Compound, Symmetry, Case, Theory, Cell volume per atom [A^3/atom], lab value
GdInPt4, "F-43m, cubic", -0.75% biaxial strain in the (001) plane, CHGNet 0.3.0 (machine-learned potential), 18.8, -
Ce2O6ZnZr, "Fm-3m, cubic", -, SevenNet-0 (machine-learned potential), 13.5, -
Al2CCdSi, "P3m1, trigonal", at 3 GPa, PET-MAD-S 1.6 (machine-learned potential), 16.4, -
IrSi, P213, -, GGA-PBEsol, 13.2, IrSi (Pnma): volume = 13.99 Å³/atom (diffraction)
AgMo, "R-3m, rhombohedral", -, PW91, 16.6, -
In2Ga3AlSb6, P3m1, -, GGA-PBE, 32.1, -
Mo4S6SeTe, Pm, at 2 GPa, SevenNet-l3i5+D3(BJ) (machine-learned potential), 17.9, -
D022 niobium trialuminide, "I4/mmm, tetragonal", -, GGA-PBEsol, 15.7, -
TaMoCo6, P4/mmm, at 5 GPa, PET-OMat-S (machine-learned potential), 11.5, -
PtGe2 (platinum digermanide), "Pnnm, orthorhombic", -, GGA-PBEsol, 17.4, volume = 17.39 Å³/atom (diffraction)
thortveitite-type zinc pyrovanadate, -, +1% biaxial strain in the (010) plane, SevenNet-l3i5 (machine-learned potential), 12.8, unstrained Zn2V2O7 (C2/m): volume = 12.71 Å³/atom (diffraction)
Sn3Si2, R3m, -, GFN1-xTB (tight binding), 28.7, -
ordered W0.75Mo0.25O3, "Cm, monoclinic", at 5 GPa, CHGNet 0.3.0 (machine-learned potential), 14.1, -
AuInPd2, "Fm-3m, cubic", -, GGA-PBE, 17.2, -
CoCu, "R-3m, rhombohedral", at 10 GPa, GGA-PBEsol, 10.4, -
B3InP4, "P-43m, cubic", -, GGA-PBEsol, 14.6, -